Relaxed structures from a DFT study of interstitial Co in PbZrO3 (Pbam)

They can include metastable forms and reference structures, such as a clean host or a free molecule. Learned potentials proposed many of the starting structures, and made any amorphous part.

A periodic cell (CoO48Pb16Zr16, charge +3, atomic moments summing to 2 μB), relaxed in r2SCAN with forces of up to 0.15 eV/Å left:
81
Lattice="-5.9157 0 8.2202 5.9157 0 8.2202 0 11.8259 0" pbc="T T T"
O 0.23 2.819 1.902
O -0.286 9.148 1.887
Zr 1.443 4.537 2.098
Zr -1.428 7.386 2.057
O 0.063 5.992 2.177
O 0.218 0.221 2.257
O -1.356 1.772 4.138
O 1.616 4.166 4.141
Pb -1.788 4.381 4.136
Pb 1.837 7.407 4.108
O -1.585 7.797 4.113
O 1.273 10.019 4.096
Pb -1.168 10.228 4.14
Pb 1.186 1.54 4.629
O -2.976 5.943 5.791
O 2.945 5.956 5.814
O -0.042 11.816 5.882
O 2.805 0.113 6.022
O -3.083 0.072 6.135
Zr 4.319 1.456 6.145
O -0.07 5.857 6.113
Zr -1.438 7.372 6.149
Zr -4.393 10.255 6.139
Zr -1.591 1.439 6.184
Zr 1.429 4.515 6.183
Zr 1.518 10.312 6.165
O 3.179 3.153 6.321
O 0.263 2.764 6.362
O -2.748 3.13 6.395
O -3.079 8.765 6.427
O 2.805 8.762 6.374
O -0.19 9.014 6.374
Pb -4.731 1.285 7.674
O -1.156 1.179 8.22
O 4.667 1.236 8.195
Pb -1.762 4.425 8.173
Pb 4.194 4.353 8.218
O -4.111 4.807 8.228
O 1.838 4.777 8.234
O -1.785 7.026 8.226
O 4.157 7.084 8.225
Pb -4.153 7.41 8.198
Pb 1.754 7.428 8.224
Pb -1.203 10.298 8.202
Pb 4.672 10.323 8.179
O -4.753 10.576 8.204
O 1.193 10.641 8.219
Pb 1.225 1.465 8.259
O -3.032 2.813 10.083
O 0.125 2.897 10.057
O 3.164 3.092 10.067
O -3.159 8.706 10.083
O 2.725 8.677 10.071
O -0.241 9.056 10.111
Co -4.369 1.506 10.244
O -3.074 0.131 10.344
Zr -1.404 1.464 10.282
Zr 4.371 1.467 10.289
Zr 1.46 4.455 10.283
Zr -1.389 7.342 10.262
Zr -4.416 10.276 10.252
Zr 1.573 10.354 10.259
O 0.14 6.016 10.427
O 3.073 11.736 10.374
O 0.039 0.024 10.557
O -2.858 5.822 10.623
O 3.019 5.913 10.675
Pb 1.767 7.317 12.227
Pb -1.125 10.189 12.243
O -1.293 1.784 12.326
O 1.669 4.084 12.329
O -1.632 7.755 12.319
O 1.29 10.042 12.317
Pb 1.161 1.524 12.369
Pb -1.766 4.43 12.481
O 0.043 0.077 14.196
O -0.044 5.875 14.215
Zr 1.435 4.482 14.388
Zr -1.419 7.38 14.397
O 0.197 2.828 14.485
O -0.19 9.016 14.546

A periodic cell (CoO48Pb16Zr16, charge +3, atomic moments summing to 3.9 μB), relaxed in r2SCAN:
81
Lattice="-5.9157 0 8.2202 5.9157 0 8.2202 0 11.8259 0" pbc="T T T"
O 0.113 2.934 1.878
O -0.303 9.168 1.887
Zr -1.43 7.398 2.04
Zr 1.406 4.539 2.084
O 0.248 0.238 2.244
O 0.112 6.066 2.175
O -1.376 1.757 4.124
O 1.63 4.162 4.125
Pb -1.786 4.4 4.138
Pb 1.83 7.404 4.077
O -1.594 7.799 4.1
O 1.276 10.025 4.073
Pb -1.165 10.239 4.073
Pb 1.19 1.538 4.65
O -2.97 5.936 5.787
O 2.949 5.957 5.803
O -0.038 11.822 5.857
O 2.787 0.135 5.992
O -3.099 0.087 6.149
Zr 4.319 1.461 6.131
O -0.076 5.849 6.087
Zr -1.432 7.383 6.133
Zr -4.392 10.243 6.122
Zr 1.514 10.304 6.149
Zr -1.593 1.444 6.178
Zr 1.439 4.524 6.171
O 0.274 2.756 6.338
O 3.175 3.146 6.324
O -2.746 3.127 6.388
O -3.068 8.768 6.423
O 2.818 8.774 6.359
O -0.164 8.997 6.369
Pb -4.738 1.267 7.651
O -1.148 1.168 8.21
O 4.678 1.202 8.184
Pb 4.193 4.354 8.223
Pb -1.75 4.453 8.173
O -4.102 4.802 8.226
O 1.816 4.791 8.22
O -1.777 7.018 8.21
O 4.159 7.094 8.212
Pb -4.162 7.394 8.176
Pb 1.751 7.428 8.2
Pb -1.206 10.305 8.191
Pb 4.67 10.326 8.18
O -4.758 10.581 8.197
O 1.199 10.647 8.205
Pb 1.237 1.481 8.269
O 0.1 2.911 10.04
O 3.094 3.052 10.022
O -3.049 2.788 10.088
O -3.184 8.652 10.072
O 2.708 8.658 10.069
O -0.259 9.076 10.108
Co -4.363 1.514 10.243
Zr -1.392 7.34 10.249
Zr -4.37 10.269 10.235
Zr 1.586 10.36 10.244
Zr -1.397 1.419 10.274
Zr 4.37 1.502 10.276
Zr 1.445 4.448 10.27
O -2.95 11.815 10.328
O 0.153 6.035 10.416
O 3.11 11.711 10.353
O 0.091 0.045 10.555
O -2.833 5.799 10.61
O 3.043 5.886 10.658
Pb 1.771 7.323 12.203
Pb -1.128 10.19 12.215
O -1.295 1.787 12.314
O 1.664 4.085 12.32
O -1.626 7.755 12.305
O 1.314 10.043 12.305
Pb 1.173 1.53 12.351
Pb -1.769 4.445 12.445
O 0.055 0.084 14.185
O -0.039 5.873 14.222
Zr 1.441 4.484 14.378
Zr -1.415 7.384 14.383
O 0.211 2.814 14.493
O -0.176 9.011 14.532

A periodic cell (CoO48Pb16Zr16, charge +1), relaxed in r2SCAN with forces of up to 0.20 eV/Å left:
81
Lattice="-5.9157 0 8.2202 5.9157 0 8.2202 0 11.8259 0" pbc="T T T"
O 0.203 2.841 1.855
O -0.268 9.112 1.873
Zr -1.424 7.394 2.041
Zr -1.47 1.463 2.056
Zr 1.428 4.484 2.067
O 0.039 5.969 2.185
O 0.196 0.161 2.29
O -1.347 1.8 4.12
O 1.619 4.13 4.141
Pb -1.792 4.42 4.052
Pb 1.826 7.423 4.11
O -1.61 7.791 4.1
O 1.294 9.993 4.093
Pb -1.146 10.261 4.141
Pb 1.313 1.605 4.552
O -2.894 5.86 5.781
O 3.017 5.881 5.806
O 0.008 0.002 5.902
O 2.976 11.781 5.999
Zr -1.537 1.437 6.133
O 0.05 5.99 6.063
Zr -1.445 7.372 6.148
Zr -4.385 10.283 6.122
O -2.957 11.786 6.056
Zr 4.365 1.459 6.153
Zr 1.411 4.509 6.19
Zr 1.527 10.336 6.154
O 2.728 8.682 6.34
O -0.241 9.044 6.343
O -2.845 3.028 6.447
O 3.087 3.06 6.388
O -3.169 8.686 6.369
O 0.108 2.913 6.467
Pb -4.617 1.36 7.724
O -1.194 1.142 8.216
O 4.713 1.159 8.179
Pb 1.164 1.537 8.249
Pb -1.781 4.347 8.158
Pb 4.178 4.338 8.206
O -4.148 4.819 8.207
O 1.819 4.809 8.23
O -1.787 7.069 8.214
O 4.156 7.099 8.212
Pb -4.164 7.413 8.216
Pb 1.736 7.45 8.228
Pb -1.196 10.31 8.193
Pb 4.677 10.363 8.197
O -4.743 10.572 8.178
O 1.204 10.602 8.211
O -2.958 2.913 10.027
O 0.124 2.901 10.006
O 3.163 3.082 10.033
O -3.18 8.688 10.075
O 2.725 8.678 10.072
O -0.222 9.04 10.073
Co -4.314 1.49 10.246
Zr -4.41 10.323 10.249
Zr -1.498 1.456 10.271
Zr 1.439 4.461 10.271
Zr -1.408 7.369 10.259
Zr 1.569 10.369 10.257
O -2.991 0.03 10.36
O 0.102 5.998 10.432
O 3.089 11.736 10.363
O 0.082 0.061 10.569
O -2.873 5.826 10.625
O 3.016 5.899 10.658
Pb 1.786 7.368 12.248
Pb 1.135 1.478 12.317
O -1.336 1.807 12.309
O 1.666 4.081 12.309
O -1.64 7.751 12.316
O 1.319 10.002 12.299
Pb -1.136 10.261 12.317
Pb -1.785 4.478 12.402
O 0.045 0.048 14.032
O 0.043 5.973 14.196
Zr 1.423 4.48 14.359
Zr -1.421 7.388 14.387
O 0.091 2.925 14.496
O -0.249 9.071 14.508

A periodic cell (CoO48Pb16Zr16, charge +1, atomic moments summing to 2 μB), relaxed in r2SCAN:
81
Lattice="-5.9157 0 8.2202 5.9157 0 8.2202 0 11.8259 0" pbc="T T T"
O 0.167 2.854 1.832
O -0.185 9.008 1.793
Zr 1.432 4.495 2.087
Zr -1.421 7.384 2.052
O -0.006 5.922 2.218
O -0.012 11.818 2.42
Pb 1.158 1.476 4.072
O -1.31 1.849 4.091
O 1.626 4.066 4.117
Pb -1.8 4.422 4.058
O -1.627 7.763 4.099
O 1.308 9.979 4.125
Pb -1.16 10.353 4.145
Pb 1.798 7.407 4.158
O 0.011 0.011 5.795
O -2.955 5.911 5.8
O 2.963 5.91 5.799
O 0.006 5.908 5.997
O -2.955 11.824 6.043
O 2.962 11.823 6.037
Zr -1.515 1.489 6.135
Zr -1.433 7.333 6.128
Zr -4.403 10.341 6.136
Zr 4.365 1.458 6.159
Zr 1.42 4.444 6.164
Zr 1.55 10.372 6.16
O 0.184 2.821 6.423
O -2.77 3.103 6.358
O 3.133 3.085 6.402
O -3.156 8.719 6.355
O 2.772 8.733 6.396
O -0.169 8.976 6.383
Co -2.959 0.001 8.218
O 4.737 1.188 8.219
O -1.272 1.256 8.218
Pb 1.21 1.529 8.216
Pb -4.811 1.839 8.216
Pb -1.767 4.301 8.215
Pb 4.151 4.4 8.215
O -4.177 4.649 8.218
O 1.778 4.777 8.218
O 4.137 7.052 8.218
O -1.74 7.182 8.218
Pb 1.764 7.428 8.221
Pb -4.15 7.527 8.221
Pb -1.106 9.989 8.22
Pb 4.704 10.3 8.221
O -4.646 10.572 8.217
O 1.176 10.64 8.217
O 0.19 2.815 10.016
O 3.142 3.094 10.039
O 2.782 8.744 10.033
O -0.162 8.969 10.049
O -2.763 3.109 10.079
O -3.148 8.726 10.078
Zr -1.515 1.488 10.301
Zr 4.365 1.458 10.276
Zr 1.419 4.445 10.27
Zr -1.434 7.334 10.309
Zr -4.403 10.34 10.301
Zr 1.549 10.37 10.276
O -2.962 0.004 10.394
O 2.953 0.005 10.399
O -0.006 5.897 10.439
O 0.007 0.009 10.641
O -2.961 5.917 10.636
O 2.953 5.918 10.637
O -1.311 1.85 12.345
O 1.625 4.067 12.318
Pb 1.798 7.406 12.292
O -1.626 7.763 12.338
O 1.309 9.98 12.311
Pb -1.159 10.353 12.299
Pb 1.157 1.475 12.356
Pb -1.799 4.424 12.366
O -0.007 11.821 14.014
O 0.005 5.933 14.216
Zr 1.433 4.495 14.347
Zr -1.42 7.384 14.386
O 0.16 2.861 14.608
O -0.193 9.015 14.639

A periodic cell (CoO48Pb16Zr16, charge -1), relaxed in r2SCAN with forces of up to 0.12 eV/Å left:
81
Lattice="-5.9157 0 8.2202 5.9157 0 8.2202 0 11.8259 0" pbc="T T T"
O -0.178 8.988 1.746
O 0.15 2.876 1.807
Zr 1.43 4.449 2.018
Zr -1.411 7.401 2.038
O 0.053 5.961 2.191
Zr 1.543 10.375 2.233
O -0.02 0.003 2.447
Pb -1.8 4.447 4.047
Pb 1.085 1.549 4.089
O -1.693 1.786 4.105
O 1.706 4.195 4.097
Pb 1.758 7.34 4.104
O -1.626 7.775 4.101
O 0.926 9.635 4.099
Pb -1.31 10.321 4.145
O -2.857 5.853 5.745
O 0.031 0.045 5.759
O 3.106 5.805 5.868
O 0.123 6.029 6.018
Zr 1.55 10.379 5.962
O 3.071 11.779 6.04
Zr -1.535 1.487 6.152
Zr 1.442 4.45 6.166
Zr -1.402 7.393 6.167
O 2.725 8.668 6.238
Zr -4.354 10.373 6.211
O -2.831 11.727 6.181
O 0.106 2.912 6.396
O -3.191 8.663 6.355
O -0.257 9.063 6.411
O -2.859 3.023 6.517
O 3.073 3.015 6.468
Pb -4.69 1.465 8.135
Pb 4.185 4.365 8.144
Pb 1.748 7.491 8.138
O 1.236 10.638 8.124
O -1.134 1.128 8.195
O 4.759 1.123 8.226
Pb 1.254 1.487 8.199
Pb -1.752 4.376 8.229
O 1.772 4.844 8.21
O -4.121 4.856 8.209
O -1.773 7.107 8.209
O 4.137 7.107 8.206
Pb -1.177 10.366 8.168
Pb -4.188 7.495 8.287
Pb 4.756 10.32 8.258
O -4.678 10.634 8.289
O 0.204 2.85 9.998
O -2.767 3.085 9.998
O 3.142 3.103 9.954
O 2.799 8.736 10.024
O -0.153 9.012 10.092
Zr -1.468 1.49 10.244
Zr -1.398 7.361 10.244
O -3.144 8.711 10.18
Zr 1.566 10.363 10.19
O 2.944 0.041 10.286
Zr 4.39 1.482 10.255
Zr 1.451 4.453 10.253
O -2.897 0.002 10.373
O 0.037 5.919 10.409
O 0.097 0.046 10.527
O -2.867 5.857 10.568
O 3 5.898 10.677
Pb 1.297 1.323 12.232
Co -2.725 0.169 12.32
O -1.358 1.742 12.317
O 1.682 4.045 12.322
Pb -1.795 4.509 12.265
O -1.562 7.631 12.323
Pb -1.049 10.073 12.29
O 1.521 10.161 12.323
Pb 1.845 7.413 12.377
O 0.207 0.162 14.166
O 0.139 6.022 14.237
Zr -1.468 1.494 14.38
Zr 1.451 4.448 14.369
Zr -1.394 7.356 14.388
O -0.204 9.063 14.565
O 0.093 2.967 14.705

A periodic cell (CoO48Pb16Zr16, charge -1, atomic moments summing to 1.9 μB), relaxed in r2SCAN with forces of up to 0.12 eV/Å left:
81
Lattice="-5.9157 0 8.2202 5.9157 0 8.2202 0 11.8259 0" pbc="T T T"
O 0.138 2.918 1.702
O -0.178 9.017 1.877
Zr -1.396 7.402 2.042
Zr -1.49 1.476 2.152
O 0.043 5.939 2.21
O 0.028 0.006 2.348
O -2.242 1.414 4.101
Pb 0.985 1.663 4.094
O 1.675 4.112 4.098
Pb -1.81 4.485 4.062
Pb 1.822 7.394 4.113
O -1.636 7.771 4.098
O 1.388 10.003 4.103
Pb -1.183 10.321 4.163
O -2.865 5.86 5.724
O 0.051 0.025 5.848
O 3.052 5.863 5.767
Zr -1.486 1.489 6.037
O 0.095 5.985 6
Zr 1.545 10.353 6.148
O 3.138 11.673 6.131
Zr 4.424 1.482 6.175
Zr 1.464 4.457 6.182
Zr -1.389 7.387 6.159
Zr -4.341 10.391 6.198
O -3.188 8.649 6.349
O 2.728 8.658 6.349
O -0.233 9.066 6.264
O -2.743 11.626 6.286
O 0.116 2.938 6.498
O -2.825 3.038 6.457
O 3.11 3.046 6.486
Pb -1.284 10.486 8.133
O -1.167 1.141 8.174
O 4.756 1.142 8.24
Pb -4.706 1.516 8.155
Pb 1.216 1.515 8.25
Pb -1.701 4.306 8.176
Pb 4.218 4.308 8.237
O -4.116 4.862 8.196
O 1.796 4.857 8.223
O -1.751 7.098 8.201
O 4.16 7.086 8.211
Pb -4.169 7.471 8.22
Pb 1.757 7.465 8.212
O -4.722 10.574 8.236
O 1.178 10.554 8.176
Pb 4.654 10.461 8.293
O 0.15 2.899 9.969
O -2.771 3.08 9.958
O 3.123 3.07 9.986
O 2.777 8.692 10.03
O -3.159 8.682 10.066
O 3.098 11.705 10.106
Zr -1.495 1.474 10.242
Zr -4.463 4.462 10.231
Zr -1.404 7.384 10.234
O -0.155 9.011 10.222
Zr 1.581 10.385 10.215
Zr 1.439 4.466 10.26
Zr -4.383 10.349 10.279
O -2.799 11.687 10.284
O 0.034 5.938 10.432
O 0.145 0.097 10.467
O -2.894 5.886 10.654
O 3.018 5.881 10.687
Co -2.835 0.203 12.32
Pb 1.272 1.468 12.294
O -1.399 1.742 12.319
O 1.66 4.056 12.319
Pb -1.806 4.468 12.289
O -1.64 7.745 12.323
Pb -0.963 10.066 12.302
O 1.503 10.164 12.318
Pb 1.849 7.431 12.357
O 0.197 0.147 14.174
O 0.098 5.997 14.205
Zr 1.447 4.46 14.373
Zr -1.397 7.378 14.403
O -0.186 9.046 14.44
O 0.115 2.942 14.679

A periodic cell (CoO48Pb16Zr16, charge -3), relaxed in r2SCAN:
81
Lattice="-5.9157 0 8.2202 5.9157 0 8.2202 0 11.8259 0" pbc="T T T"
O -0.068 8.87 1.63
O 0.121 2.875 1.969
Zr 1.392 4.418 2.082
O 0.015 5.91 2.112
Zr -1.422 7.345 2.072
O -0.14 0.007 2.368
O 1.142 10.054 4.048
O 1.632 4.111 4.137
O -1.203 7.694 4.087
Pb 1.584 7.681 4.082
Pb 1.165 1.566 4.231
O -1.278 1.916 4.218
Pb -1.816 4.382 4.218
Pb -1.263 10.236 4.305
O 2.928 5.94 5.819
O -0.058 0.01 5.859
O -3 6.031 5.892
O -3.044 8.85 5.874
O 2.901 0.086 5.977
O 2.821 8.795 5.985
O -3.085 0.134 6.089
Zr 1.533 10.39 6.145
Zr -1.532 1.515 6.238
O 3.269 3.174 6.247
O -2.633 3.267 6.196
Zr 1.45 4.494 6.196
O -0.041 5.874 6.196
Zr 4.417 7.309 6.155
Zr -1.458 7.375 6.159
Zr 4.519 1.348 6.279
O -0.179 9.061 6.324
Zr -4.498 10.392 6.255
O 0.314 2.761 6.353
Pb -4.283 1.485 8.024
Pb 4.468 10.031 8.101
Pb 4.238 4.188 8.237
O -4.145 4.611 8.247
O 1.845 4.675 8.233
O 4.1 7.14 8.21
O -1.751 7.505 8.204
O -3.819 9.91 8.187
Pb -1.297 10.144 8.214
O 1.356 10.674 8.208
O -1.145 1.273 8.251
Pb 1.24 1.495 8.252
O 4.214 1.615 8.323
Pb -4.246 7.61 8.381
Pb -1.773 4.483 8.483
Pb 1.704 7.236 8.526
Co 5.573 0.274 8.669
O -0.157 9.026 10.034
O 0.173 2.86 10.087
O 0.024 5.965 10.065
Zr -4.532 10.46 10.114
O -2.746 3.118 10.172
Zr -1.563 1.456 10.315
O 3.154 3.28 10.318
Zr 1.422 4.462 10.342
Zr -1.475 7.38 10.344
O 2.855 8.822 10.266
Zr 1.537 10.372 10.29
O -2.997 0.002 10.376
Zr 4.306 1.533 10.421
O -2.864 5.855 10.389
O -3.176 8.664 10.442
O 2.831 6.1 10.485
O -0.039 0.007 10.604
O 2.78 0.154 10.595
Pb -1.215 10.325 12.194
Pb 1.144 1.456 12.284
O -1.361 1.834 12.338
O -1.189 7.596 12.34
O 1.203 9.965 12.324
O 1.559 4.3 12.363
Pb -1.793 4.25 12.496
Pb 1.613 7.58 12.464
O -0.034 11.767 13.663
Zr 1.435 4.486 14.441
O -0.072 5.834 14.39
O 0.255 2.785 14.55
O -0.079 8.902 14.701

A periodic cell (CoO48Pb16Zr16, charge -3, atomic moments summing to 1.8 μB), relaxed in r2SCAN with forces of up to 0.18 eV/Å left:
81
Lattice="-5.9157 0 8.2202 5.9157 0 8.2202 0 11.8259 0" pbc="T T T"
O -0.051 8.792 1.608
O 0.168 2.827 1.943
Zr 1.389 4.414 2.083
O -0.043 5.846 2.08
Zr -1.457 7.318 2.111
O -0.173 0.001 2.298
O 1.113 10.101 4.019
O 1.608 4.141 4.125
O -1.205 7.671 4.092
Pb 1.576 7.72 4.085
Pb 1.124 1.548 4.237
O -1.332 1.886 4.187
Pb -1.805 4.358 4.216
Pb -1.317 10.255 4.317
O 2.897 5.971 5.771
O -0.098 0.003 5.858
O 2.82 0.159 5.94
O -3.054 6.075 5.918
O 2.805 8.81 5.883
O -2.986 8.903 5.871
O -3.101 0.156 6.117
Zr 1.508 10.404 6.123
Zr 4.397 1.479 6.175
O 3.251 3.236 6.206
O -2.603 3.325 6.155
Zr 1.429 4.518 6.183
O -0.067 5.878 6.219
Zr 4.387 7.334 6.196
Zr -1.476 7.39 6.165
Zr -1.557 1.538 6.262
O 0.312 2.769 6.317
O -0.152 9.055 6.322
Zr -4.503 10.412 6.379
Pb -4.157 1.52 8.111
Pb 4.469 9.832 8.127
O -1.041 1.257 8.249
Pb 1.294 1.485 8.231
Pb 4.264 4.336 8.24
O -4.151 4.606 8.24
O 1.849 4.703 8.226
O 4.073 6.866 8.233
O -1.717 7.518 8.22
O -3.744 9.839 8.22
Pb -1.273 10.124 8.229
O 1.39 10.683 8.209
O 4.274 1.502 8.255
Co 5.672 0.128 8.448
Pb -4.228 7.547 8.429
Pb -1.763 4.5 8.48
Pb 1.652 7.206 8.567
O 0.201 2.843 10.09
O -0.007 5.926 10.076
O -0.111 9.012 10.068
Zr -4.542 10.457 10.074
O -2.704 3.163 10.208
O -3.026 0.052 10.294
Zr -1.542 1.465 10.285
O 3.192 3.287 10.275
Zr 1.43 4.443 10.342
O 2.917 8.888 10.255
Zr 1.553 10.402 10.311
Zr 4.351 1.529 10.356
O -2.893 5.887 10.379
Zr -1.465 7.399 10.367
O 2.764 6.136 10.532
O -3.139 8.688 10.482
O 2.775 0.206 10.551
O -0.062 11.823 10.632
Pb -1.186 10.322 12.246
O -1.351 1.846 12.321
Pb 1.148 1.436 12.364
O 1.58 4.238 12.36
Pb -1.814 4.367 12.431
O -1.179 7.581 12.362
O 1.195 10.084 12.373
Pb 1.558 7.643 12.572
O -0.149 11.77 13.943
Zr 1.414 4.477 14.435
O -0.117 5.794 14.377
O 0.275 2.748 14.541
O 0.028 8.787 14.673

A periodic cell (CoO48Pb16Zr16, charge -2, atomic moments summing to 0.9 μB), relaxed in r2SCAN with forces of up to 0.12 eV/Å left:
81
Lattice="-5.9157 0 8.2202 5.9157 0 8.2202 0 11.8259 0" pbc="T T T"
O 0.135 2.922 1.728
O -0.176 8.977 1.766
Zr -1.402 7.402 2.027
Zr -1.478 1.489 2.125
O 0.06 5.958 2.197
Zr 1.557 10.382 2.243
O -0.017 11.796 2.383
O -2.176 1.602 4.107
Pb 1.027 1.569 4.094
O 1.701 4.147 4.097
Pb -1.82 4.455 4.06
Pb 1.767 7.334 4.111
O -1.625 7.781 4.099
O 0.943 9.638 4.1
Pb -1.317 10.266 4.168
O -2.858 5.854 5.709
O 0.028 0.015 5.815
O 3.102 5.816 5.827
O 0.116 6.013 6.012
Zr 1.567 10.389 5.955
Zr -1.483 1.497 6.072
O 3.14 11.716 6.085
Zr 4.437 1.487 6.171
Zr 1.458 4.448 6.183
Zr -1.399 7.39 6.177
O 2.719 8.654 6.239
Zr -4.34 10.393 6.219
O -3.192 8.656 6.344
O -2.79 11.694 6.266
O 0.101 2.947 6.443
O -0.266 9.055 6.378
O -2.838 3.041 6.498
O 3.093 3.03 6.494
Pb -4.686 1.465 8.122
Pb 1.743 7.532 8.142
Pb -1.184 10.434 8.138
O 1.249 10.582 8.109
O -1.156 1.17 8.169
Pb -1.722 4.317 8.209
Pb 4.209 4.319 8.193
O -4.122 4.874 8.199
O 1.783 4.869 8.217
O -1.766 7.115 8.212
O 4.139 7.106 8.201
O 4.758 1.163 8.25
Pb 1.247 1.448 8.275
Pb -4.187 7.536 8.292
Pb 4.753 10.401 8.299
O -4.661 10.591 8.298
O 0.171 2.896 9.983
O -2.78 3.072 9.955
O 3.133 3.093 9.958
O 2.787 8.71 10.034
O -0.148 9.017 10.128
Zr -1.48 1.481 10.246
Zr -4.466 4.452 10.229
Zr 1.451 4.464 10.246
Zr -1.391 7.376 10.245
O -3.157 8.687 10.172
Zr 1.58 10.386 10.195
O 3.013 11.811 10.152
O -2.823 11.754 10.334
O 0.131 0.085 10.412
O 0.065 5.952 10.433
O -2.85 5.846 10.592
O 3.02 5.881 10.707
Co -2.756 0.184 12.323
Pb 1.339 1.426 12.275
O -1.397 1.745 12.32
O 1.67 4.03 12.32
Pb -1.8 4.489 12.286
O -1.581 7.674 12.322
Pb -1.053 10.087 12.301
O 1.576 10.216 12.319
Pb 1.846 7.435 12.359
O 0.213 0.166 14.227
O 0.13 6.02 14.206
Zr 1.454 4.461 14.381
Zr -1.391 7.373 14.39
O -0.195 9.063 14.527
O 0.108 2.965 14.682

A periodic cell (CoO48Pb16Zr16, atomic moments summing to 1.1 μB), relaxed in r2SCAN with forces of up to 0.14 eV/Å left:
81
Lattice="-5.9157 0 8.2202 5.9157 0 8.2202 0 11.8259 0" pbc="T T T"
O 0.148 2.876 1.788
O -0.179 9.014 1.79
Zr 1.429 4.464 2.019
Zr -1.41 7.396 2.053
O 0.039 5.951 2.189
O 0.006 0.022 2.426
Pb -1.796 4.445 4.047
Pb 1.062 1.634 4.088
O -1.639 1.773 4.104
O 1.686 4.161 4.095
Pb 1.814 7.407 4.11
O -1.608 7.771 4.101
O 1.286 9.935 4.102
Pb -1.195 10.397 4.151
O -2.867 5.857 5.75
O 0.05 0.056 5.775
O 3.068 5.836 5.823
O 0.108 6.012 6.02
Zr 1.517 10.348 6.139
O -2.825 11.713 6.13
O 3.048 11.745 6.055
Zr -1.534 1.478 6.159
Zr 4.435 1.483 6.161
Zr 1.442 4.461 6.165
Zr -1.398 7.389 6.153
Zr -4.344 10.365 6.186
O 2.732 8.676 6.328
O 0.111 2.905 6.409
O -3.183 8.662 6.363
O -0.24 9.077 6.367
O -2.855 3.02 6.505
O 3.079 3.018 6.457
O -1.15 1.101 8.206
O 4.75 1.1 8.214
Pb -4.699 1.515 8.161
Pb 1.239 1.531 8.199
Pb -1.741 4.367 8.213
Pb 4.188 4.352 8.172
O -4.119 4.845 8.204
O 1.778 4.828 8.214
O -1.763 7.084 8.202
O 4.149 7.079 8.213
Pb -4.177 7.438 8.23
Pb 1.755 7.426 8.196
Pb 4.697 10.311 8.204
Pb -1.232 10.354 8.22
O -4.721 10.648 8.232
O 1.186 10.65 8.183
O 0.183 2.847 9.995
O -2.776 3.079 9.997
O 3.131 3.087 9.96
O 2.798 8.726 10.01
O -3.144 8.715 10.092
O -0.165 9.012 10.102
Zr -1.485 1.481 10.246
Zr -1.408 7.361 10.237
Zr 1.575 10.351 10.225
O 2.969 0.003 10.317
Zr 4.386 1.468 10.251
Zr 1.44 4.445 10.263
Zr -4.409 10.345 10.284
O 0.027 5.918 10.418
O -2.909 11.782 10.355
O 0.087 0.038 10.575
O -2.899 5.882 10.607
O 2.994 5.899 10.668
Co -2.754 0.182 12.317
Pb 1.261 1.343 12.252
O -1.363 1.766 12.317
O 1.674 4.053 12.32
Pb -1.8 4.489 12.27
O -1.614 7.678 12.322
Pb -0.991 10.082 12.299
O 1.498 10.104 12.321
Pb 1.844 7.384 12.377
O 0.169 0.118 14.098
O 0.119 6.004 14.222
Zr 1.445 4.437 14.362
Zr -1.402 7.351 14.397
O -0.203 9.049 14.554
O 0.102 2.934 14.694

A periodic cell (CoO48Pb16Zr16, charge +2, atomic moments summing to 1 μB), relaxed in r2SCAN with forces of up to 0.11 eV/Å left:
81
Lattice="-5.9157 0 8.2202 5.9157 0 8.2202 0 11.8259 0" pbc="T T T"
O 0.211 2.842 1.865
O -0.281 9.127 1.887
Zr -1.42 7.393 2.043
Zr 1.432 4.501 2.075
O 0.048 5.976 2.174
O 0.206 0.179 2.274
O -1.34 1.773 4.133
O 1.631 4.152 4.128
Pb -1.788 4.419 4.063
Pb 1.82 7.434 4.123
O -1.603 7.786 4.102
O 1.281 9.995 4.091
Pb -1.157 10.235 4.137
Pb 1.17 1.575 4.587
O -2.891 5.86 5.783
O 3.015 5.896 5.802
O 0.009 0.02 5.88
O 2.898 0.021 5.984
Zr 4.323 1.461 6.126
O 0.038 5.969 6.067
Zr -1.437 7.37 6.148
Zr -4.392 10.262 6.135
O -2.997 11.807 6.121
Zr -1.591 1.436 6.17
Zr 1.43 4.519 6.173
Zr 1.523 10.324 6.157
O 2.735 8.693 6.328
O -0.243 9.057 6.342
O 0.204 2.818 6.359
O -2.844 3.035 6.448
O 3.11 3.085 6.352
O -3.154 8.69 6.372
Pb -4.713 1.349 7.661
O -1.149 1.159 8.212
O 4.684 1.179 8.176
Pb 4.187 4.334 8.2
Pb -1.807 4.382 8.185
O -4.126 4.832 8.212
O 1.82 4.792 8.222
O -1.787 7.056 8.213
O 4.152 7.109 8.212
Pb -4.169 7.417 8.219
Pb 1.738 7.436 8.222
Pb -1.207 10.309 8.205
Pb 4.675 10.354 8.209
O -4.759 10.543 8.19
O 1.2 10.611 8.209
Pb 1.206 1.506 8.265
O -2.95 2.902 10.04
O 0.144 2.886 10.027
O 3.169 3.085 10.043
O -3.17 8.693 10.083
O 2.718 8.667 10.082
O -0.234 9.055 10.101
Co -4.314 1.499 10.22
Zr -4.408 10.312 10.249
O -2.996 0.052 10.335
Zr -1.461 1.457 10.267
Zr 4.426 1.464 10.275
Zr 1.447 4.456 10.269
Zr -1.402 7.356 10.253
Zr 1.574 10.365 10.254
O 0.12 6.006 10.423
O 3.086 11.738 10.362
O 0.088 0.058 10.549
O -2.848 5.815 10.608
O 3.023 5.897 10.662
Pb 1.784 7.36 12.234
Pb 1.155 1.488 12.287
O -1.283 1.789 12.308
O 1.667 4.08 12.315
O -1.636 7.758 12.311
O 1.302 10.037 12.308
Pb -1.135 10.194 12.265
Pb -1.789 4.458 12.399
O 0.108 0.129 14.147
O 0.039 5.967 14.207
Zr 1.428 4.487 14.359
Zr -1.417 7.386 14.39
O 0.124 2.897 14.539
O -0.26 9.084 14.492
